Calculated properties

TaNi2Ga (P4/mmm) was studied in PBEsol (remark: without LO-TO splitting), where its maximum zone-center phonon frequency (no LO-TO splitting) equals 238 cm⁻¹. BaCaIn2Al2Te8 (P422) (-3% biaxial strain in the (001) plane) was studied in PBEsol (remark: without LO-TO splitting), where its maximum zone-center phonon frequency (no LO-TO splitting) equals 317 cm⁻¹. CoPt2Sn (P4/mmm) was studied in r2SCAN (remark: not the ground state; without LO-TO splitting), where its maximum zone-center phonon frequency (no LO-TO splitting) equals 194 cm⁻¹. Within vdW-DF-cx, wurtzite cadmium sulfide (shear strain of +0.75% between the [0001] and [1-100] directions) (remark: without LO-TO splitting) is found to have a maximum zone-center phonon frequency (no LO-TO splitting) of 295 cm⁻¹. When CdS (F-43m) is measured, the highest zone-centre phonon is 246 cm⁻¹ (film, 4.1 nm, 100 K, in situ resonant Raman).